Simulation summary

formula & symmetry & system & functional & calculated electronic band gap [eV] & experiment \\
\hline
NiCuGe$_3$O$_8$ & Cm & -2.25% biaxial strain in the (100) plane, other dimensions held & HISS & 4.76 & - \\
Ca3PbTe2Br4 & Pm & - & TASK & 3.87 & - \\
YBa & Cmmm & - & hybrid DFT (HSE06) & 0.00 & - \\
NbTa$_2$CN$_2$ & Pm & - & hybrid DFT (HSE06) & 0.00 & - \\
Cr$_4$MnCaSe$_8$ & F$\bar{4}$3m & - & PBEsol+DMFT & 1.16 & - \\
SrBeAsH & P3m1 & - & DSH & 2.31 & - \\
In$_2$La$_3$ & I4/mmm & - & hybrid DFT (HSE06) & 0.00 & - \\
Ca$_2$Cs$_2$PAs & P4mm & - & SOGGA11-X & 3.61 & - \\
GaZnBaSi$_2$ & I$\bar{4}$m2 & - & hybrid DFT (HSE06) & 0.00 & - \\
Zn4Cu2Ga & I4/mmm & - & DFT (PBEsol) & 0.00 & - \\
Ag$_2$LiSbS$_4$ & I$\bar{4}$ & -1% uniaxial strain along [110] & DD-r²SCANH & 2.31 & - \\
Al$_2$NP & Pmc2$_1$ & - & DFT (r2SCAN) & 1.00 & - \\
Zn$_4$Mg$_2$S$_5$Te & P3 & - & r²SCAN+SOC & 2.75 & - \\
Sn$_4$Cr & Im$\bar{3}$m & on the lattice of CrAl4 & GAM & 0.00 & - \\
Zn$_2$SSe & P$\bar{4}$m2 & - & hybrid DFT (HSE06) & 2.68 & - \\
half-Heusler RhScTe & - & - & B3LYP & 1.50 & - \\
GaPt$_2$V & Fm$\bar{3}$m & on the lattice of VNi2Ga & DFT (PBEsol) & 0.00 & - \\
L12 Pd$_3$Pt & - & - & HISS & 0.00 & - \\
SnSrP$_2$O$_8$ & C2/m & - & r²SCAN+D3(BJ)-ATM & 4.67 & SnSrP2O8 (phase not stated): optical gap = 3.76 eV (UV absorption edge, UV-Vis absorption) \\
Ta2VN3 & P-62c & on the lattice of Ta2NbN3 & DFT (LDA) & 0.00 & - \\
GaSc$_2$C & R3m & on the lattice of Ti2GaC & hybrid DFT (HSE06) & 0.00 & - \\
hafnium(IV) silicate & I4$_1$/amd & - & DFT (LDA) & 5.20 & HfSiO4 (amorphous): band gap = 6.0 eV \\
Y2IrSi2 & P4/mbm & - & DFT (r2SCAN) & 0.00 & - \\
CeFeGe3 & I4mm & +2% uniaxial strain along [001] & EV93 & 0.00 & unstrained CeFeGe3 (BaNiSn3 type, I4mm): band gap = 0 eV (a metal, no gap) \\
ZnAg$_2$GeS$_4$ & I$\bar{4}$2m & - & rSCAN & 0.99 & band gap = 2.5 eV (tetragonal) \\
BaSe3 & P-421m & +2.4% uniaxial strain along [100] & LMBJ & 1.51 & unstrained BaSe3 (P-421m): band gap = 1.6 eV (powder, optical absorption edge) \\
Al$_2$B$_2$P$_3$As & P3m1 & - & HSEsol & 0.63 & - \\
AlNb$_3$C$_2$N$_2$ & P3m1 & - & DFT (PBEsol) & 0.00 & - \\
Ag$_2$SrSe$_2$ & I4/mmm & on the lattice of SrAg2Te2 & DFT (LDA) & 0.00 & - \\
Mg$_5$Se$_2$Te$_3$ & I$\bar{4}$m2 & +1.6% uniaxial strain along [001] & hybrid DFT (HSE06) & 2.98 & - \\
Al$_5$InP$_4$As$_2$ & P3m1 & - & SCAN & 0.86 & - \\
Mg2Y3Sc & P4/mmm & +3% uniaxial strain along [100], other dimensions held & DFT (PBEsol) & 0.00 & - \\